DFT results

According to PET-MAD-S 1.6 (machine-learned potential), cubic Ru3Rh [Pm-3m] (+3% biaxial strain in the (110) plane) (remark: without LO-TO splitting) has a highest phonon wavenumber at q = 0 (without LO–TO splitting) of 199 cm^-1.
According to PET-OMat-S (machine-learned potential), trigonal Al3P2Sb [P3m1] has a lowest q = 0 optical phonon frequency ν_opt (minus sign if imaginary) of 57.95 cm^-1.
At the rev-vdW-DF2 level, tetragonal CdSnO2 [P4/nmm] (at 1 GPa) shows a calculated direct band gap of 1.310 eV.
According to PBE, tetragonal cesium superoxide [I4/mmm] (at 0.5 GPa) has a DOS within ~0.2 eV of EF of 2.212 states/eV per atom, an average electron speed at the Fermi level of 0.867 10⁵ m/s, a free-carrier plasma energy averaged over all directions of 1.696 eV, an unscreened plasma energy in the basal plane of 1.292 eV, a free-carrier plasma energy in the c direction of 2.300 eV and an orientationally averaged ρλ figure of merit of 15.04 10⁻¹⁶ Ω m².
According to LDA, monoclinic Si8C7Ge [Pm] has a DOS within ~0.4 eV of EF of 0.081 states/eV per atom.
According to SevenNet-l3i5 (machine-learned potential), orthorhombic Co3Cu3Sn2 [Amm2] has a formation energy per atom of 0.04 eV/atom.
At the PBEsol level, orthorhombic WMoN2 [Pmm2] (+2.25% shear strain between [010] and [100]) shows a DOS within ~0.2 eV of EF of 0.511 states/eV per atom, an average electron speed at the Fermi level of 5.518 10⁵ m/s, an elastic strain energy of 2.277 meV/atom and a shear stress σs of 3.105 GPa.
According to PBE, tetragonal AgS [I41/acd] (remark: doubtful) has a DOS within ~0.4 eV of EF of 0.412 states/eV per atom.
At the HSEsol level, cubic Sr2OsGaO6 [Fm-3m] (remark: not the ground state) shows a calculated electronic band gap of 1.84 eV.
As measured, NbGe2 (P6222) has a band gap of 0 eV (a metal, no gap). According to PW91, orthorhombic NbGe2 (niobium digermanide) [Pnma] has a calculated electronic band gap of 0.00 eV.
According to rSCAN, monoclinic Li5TaO5 [C2/m] (+1.6% uniaxial strain along [100]) (remark: doubtful) has an electron band mass of 0.97 m_0.
According to B3LYP, orthorhombic Cd3HgS2Se2 [Pmm2] (-0.75% biaxial strain in the (100) plane) has a calculated electronic band gap of 1.59 eV.